Simulation summary

| Formula | Symmetry | Case | expt. | Method | Result |
|---|---|---|---|---|---|
| S1 Sb2 Se2 | No. 11 | - | - | DFT-r2SCAN | crystal density 5.06 g/cm^3; formation energy ΔE_cp relative to the most competing phases 7 meV per atom; cohesive energy 2.91 eV atom⁻¹ |
| vacancy-ordered double perovskite Cs2SnBr6 | Fm-3m | - | - | r2SCAN+rVV10 | crystal density 4.57 g/cm^3; formation energy ΔE_cp relative to the most competing phases -87 meV per atom; cohesive energy 2.98 eV atom⁻¹ |
| Na1 Rb1 Te1 | No. 61 | - | - | DFT-r2SCAN | V/N 36.2 Å^3/atom |
| LuAlO3 | Imma | - | - | DFT-HSE06 | calculated bandgap energy 6.29 eV |
| As1 Na1 | No. 19 | start: r²SCAN | - | GW (G0W0 from r2SCAN) | calculated bandgap energy 1.40 eV |
| NiScTe | Pnma | - | - | DFT-r2SCAN | net magnetization 0.00 Bohr magnetons per atom |
| La13Sm3Mg4Cu4 | R3m | - | - | DFT-PBEsol | crystal density 6.15 g/cm^3; DOS at E_F 1.17 per eV per atom |
| RbLiWO4 | P63 | - | - | DFT-PBE | net magnetization 0.00 Bohr magnetons per atom |
| CaCoN | P4/nmm | - | - | DFT-r2SCAN | E_form -0.44 eV atom⁻¹ |
| Rh1 Sb3 | No. 204 | - | formation enthalpy = -135.2 kJ/mol (powder, high-temperature direct synthesis calorimetry) | r2SCAN+rVV10 | E_form -0.44 eV atom⁻¹ |
| S2 Ti1 | No. 12 | - | - | DFT-PBE | net magnetization 0.00 Bohr magnetons per atom |
| Be1 Na1 P1 | No. 194 | - | - | HSEsol | E_form -0.53 eV atom⁻¹ |
| Au1 Cu1 F6 K2 | No. 139 | - | - | DFT-r2SCAN | crystal density 4.91 g/cm^3; cohesive energy 3.51 eV atom⁻¹; DOS at E_F 0.05 per eV per atom |
| Fe1 Mn5 P3 | No. 40 | treated as non-magnetic | - | DFT-PBE | crystal density 7.11 g/cm^3; cohesive energy 4.27 eV atom⁻¹; DOS at E_F 0.95 per eV per atom |
| Ag1 Au4 Cs2 Rb3 | No. 166 | - | - | r2SCAN+rVV10 | crystal density 6.72 g/cm^3; formation energy ΔE_cp relative to the most competing phases 69 meV per atom; cohesive energy 2.42 eV atom⁻¹; DOS at E_F 0.00 per eV per atom |
| AgMnCl3 | P6322 | - | - | DFT-HSE06 | calculated minimum vertical gap between the valence and conduction bands 4.17 eV |